r2SCAN run on barium aluminum oxide (BaAl2O4) in P6_3/mcm finished: formation energy = -3.32 eV/atom [measured: BaAl2O4 (P63): formation enthalpy -2324 kJ/mol (298 K, Kubaschewski's thermochemical tables)]